NbBSe (R3̄m), uniaxial [11̄00] strain of +1.5% by optB88-vdW → density of electronic states g(E) within roughly 0.2 eV on either side of the Fermi level 0.228 states/eV per atom
InGaN₂ (P2/m) by r²SCAN → theoretical density 7.985 g/cm^3, mean nearest-neighbour distance 2.170 Å, unit-cell edge length a 5.484 Å, lattice constant b 3.141 Å, length of lattice vector c 7.699 Å, ∠(a, c) of the conventional cell 90.03 degrees
HfTaMo₂C₄ (Cmmm) by r²SCAN → theoretical density 11.29 g/cm^3, mean nearest-neighbour distance 2.210 Å, unit-cell edge length a 6.302 Å, lattice constant b 8.897 Å, length of lattice vector c 3.144 Å, ⟨d⟩ from the Mo site to its 6 NNs 2.225 Å
InBr2I (C2/m) by DFT-LDA → electron effective mass 0.34 mₑ
Sc₂Y (I4/mmm) by optB88-vdW → density of electronic states g(E) within roughly 0.2 eV on either side of the Fermi level 1.780 states/eV per atom, average band velocity magnitude at E_F 2.510 10⁵ m/s
MnO (Cmc21) by GGA-PBEsol → volume per atom 12.0 Å^3/atom; vs measured: MnO (Fm-3m): volume = 10.99 Å³/atom (diffraction)
WPd₂ (Immm), (001) plane strained biaxially by +3% by EAM (force field) (remark: without LO-TO splitting) → maximum zone-center phonon frequency (no LO-TO splitting) 176 cm-1
γ-GaSe (R3m), -0.8% uniaxial strain along [11-20] by r2SCAN+D3(BJ) (remark: without LO-TO splitting) → maximum zone-center phonon frequency (no LO-TO splitting) 312 cm-1; vs measured: unstrained GaSe (γ, R3m): highest zone-centre phonon = 307.4 cm⁻¹ (single crystal, 298 K, A1 mode, Raman scattering)
Cu2CdGeS2Se2 (C2) by r²SCAN → electron effective mass 0.08 mₑ
InPS3Se (P1), +1.5% uniaxial strain along [001] by GGA-PBEsol → E_strain 0.503 meV/atom, uniaxial stress (tension positive) 0.442 GPa
K₃OI (Pm3̄m) by GGA-PBEsol → volume per atom 29.2 Å^3/atom; vs measured: volume = 29.49 Å³/atom (diffraction)
LiBGeO4 (I-4), on the lattice of LiBSiO4 by GGA-PBEsol → calculated band gap 4.87 eV
MnS₂ (R3̄m) by r²SCAN → highest spin magnetic moment among all atomic sites 3.160 μ_B; vs measured: MnS2 (Pa-3): ordered moment = 5 μB (for Mn, 4.2 K)
CaPdTe (P-6m2) by GGA-PBEsol → compression modulus 66 GPa
Au₂Cu₂SnSb (I4mm), (001) plane strained biaxially by -2% by r²SCAN → lowest ω_opt(Γ) (< 0 if imaginary) 40.53 cm-1
Na₂CdZn₃AlGaO₈ (P1) by HSE → volume per atom 12.8 Å^3/atom
Ca2PdIn (P4/mmm) by r²SCAN → ρλ figure of merit for c-axis transport 10.59 10⁻¹⁶ Ω m²
GeSi7C2 (R3m), -2% biaxial strain in the (0001) plane by HSE03 → calculated band gap 0.00 eV
NbSbP₂O₁₀ (P4mm), +1.6% (001) biaxial strain, out-of-plane dimension fixed by HISS+SOC → calculated lowest direct bandgap 3.926 eV
LuPtSi (Pnma) by PET-OMAD-S (machine-learned potential) → Voigt–Reuss–Hill shear modulus 54.66 GPa, aggregate Young's modulus Y (VRH) 145.1 GPa, Poisson's ratio (Voigt–Reuss–Hill average) 0.327, polycrystalline longitudinal sound velocity 4.109 km/s, shear sound speed (polycrystalline) 2.081 km/s, Debye characteristic temperature from elastic data 267.7 K
TaWMo₂S₈ (P3m1) by rVV10 → E_form -0.99 eV atom⁻¹
Rb₃GaF₆ (P1̄) by GGA-PBEsol → static dielectric constant ε_0 7.3
W₂TaB₂ (P4/mbm) by r²SCAN → E_form -0.39 eV atom⁻¹
Ga₂SeTe₂ (R3̄m) by optB88-vdW → lowest ω_opt(Γ) (< 0 if imaginary) -93.20 cm-1
Si₃C (Pmn2₁), (100) plane strained biaxially by -0.5% by Tersoff (force field) → volume per atom 14.2 Å^3/atom
NiPd₃In₂ (P3̄m1), in the NiCu₃In₂ lattice by GGA-PBEsol → lowest ω_opt(Γ) (< 0 if imaginary) 95.28 cm-1
Sr2IrZn (Cm) by GGA-PBEsol → density of electronic states g(E) within roughly 0.4 eV on either side of the Fermi level 0.583 states/eV per atom
SiGe₅ (P4̄m2) by HSE → calculated band gap 0.89 eV
Cu₂HgSiS₄ (I4̄2m), in the Cu₂HgGeS₄ lattice by HSE → calculated band gap 1.52 eV
ScPd₂Ga (P6₃/mmc) by GGA-PBEsol → volume per atom 16.6 Å^3/atom; vs measured: ScPd2Ga (Fm-3m): volume = 15.97 Å³/atom (diffraction)
HfSn₂O₆ (P3̄1m), uniaxial [0001] strain of +2.4% by r2SCAN+D3(BJ) → E_strain 3.520 meV/atom, uniaxial stress (tension positive) 3.972 GPa
In₃Al₂P₂As₃ (Imm2), under +1.5% shear between [100] and [001] by GGA-PBEsol → lowest ω_opt(Γ) (< 0 if imaginary) 44.35 cm-1